{"compound": "As2SeSBr2", "space_group": "Pm", "method": "HSE06+D3", "volume [A^3/atom]": 26.7}
{"compound": "HfTiNbPb", "space_group": "P4mm, No. 99", "method": "r²SCAN+SOC", "volume [A^3/atom]": 20.0}
{"compound": "MoSe2", "space_group": "P-6m2, No. 187", "system": "at 1 GPa", "method": "HSE06+D3", "volume [A^3/atom]": 20.2}
{"compound": "Ga2S2ClI", "space_group": "Pmm2, No. 25", "method": "r²SCAN+rVV10", "volume [A^3/atom]": 23.5}
{"compound": "Sc2TaNbO8", "space_group": "P2, No. 3", "method": "SevenNet-l3i5 (machine-learned potential)", "volume [A^3/atom]": 12.0}
{"compound": "Ta3Nb2VAs3P3", "space_group": "C2, No. 5", "system": "+4.5% strain applied along the [001] axis", "method": "PET-OMat-S (machine-learned potential)", "volume [A^3/atom]": 16.9}
{"compound": "Cr3Co", "space_group": "Pm-3n, No. 223", "system": "+0.8% strain applied along the [001] axis", "method": "MEAM (force field)", "volume [A^3/atom]": 12.3}
{"compound": "ZnPbO3", "space_group": "R32, No. 155", "system": "ordered R32 structure with 71% unlike-atom pairs", "method": "DFT (PBEsol)", "volume [A^3/atom]": 12.3}
{"compound": "NbRh2Co", "space_group": "P4/mmm", "method": "DFT (PBEsol)", "volume [A^3/atom]": 13.4}
{"compound": "NaLiB2C2", "space_group": "P-6m2, No. 187", "method": "DFT (PBEsol)", "volume [A^3/atom]": 8.5}
{"compound": "GaVO4", "space_group": "Cmmm, No. 65", "method": "DFT (PBEsol)", "volume [A^3/atom]": 9.8}
{"compound": "Zr3S3Se2Te", "space_group": "Cm, No. 8", "system": "-3% biaxial strain parallel to (001)", "method": "r²SCAN+D3(BJ)", "volume [A^3/atom]": 24.3}
{"compound": "Mn3Cu2Zn3", "space_group": "Immm, No. 71", "method": "DFT (PBEsol)", "volume [A^3/atom]": 12.5}
{"compound": "W2Mo5Co", "space_group": "Pmmm, No. 47", "method": "r2SCAN meta-GGA", "volume [A^3/atom]": 15.2}
{"compound": "Ti2FeNi9", "space_group": "P4/mmm", "method": "DFT (PBEsol)", "volume [A^3/atom]": 11.1}
{"compound": "RuNi2Ga", "space_group": "P4/mmm, No. 123", "method": "DFT (PBEsol)", "volume [A^3/atom]": 11.9}
{"compound": "Pd9AlSn2", "space_group": "P4/mmm, No. 123", "method": "r2SCAN meta-GGA", "volume [A^3/atom]": 15.6}
{"compound": "TaNb2W4Ti", "space_group": "R-3m", "method": "HSE12s", "volume [A^3/atom]": 16.5}
{"compound": "Pb2Ti4O9F2", "space_group": "C2/m", "system": "-2% biaxial strain in the (010) plane", "method": "PET-OMat-S (machine-learned potential)", "volume [A^3/atom]": 12.6}
{"compound": "C3H2F6O4S2", "space_group": "P2_1, No. 4", "system": "at 2 GPa", "observed": "C3H2F6O4S2 (P21) at ambient pressure: volume = 13.13 Å³/atom (294 K, diffraction)", "method": "r²SCAN+D3(BJ)", "volume [A^3/atom]": 10.9}
{"compound": "K2TiBr6", "space_group": "I4/m, No. 87", "method": "LAK", "volume [A^3/atom]": 31.1}
{"compound": "β-Li3TaO4", "observed": "volume = 9.39 Å³/atom (diffraction)", "method": "DFT (PBEsol)", "volume [A^3/atom]": 9.3}
{"compound": "Zr3Ni4Ge4", "space_group": "Immm, No. 71", "method": "PET-OMat-S (machine-learned potential)", "volume [A^3/atom]": 15.2}
{"compound": "Ni2Pd4Cu3Sn3", "space_group": "P3m1", "system": "at 6 GPa", "method": "DFT (PBEsol)", "volume [A^3/atom]": 14.0}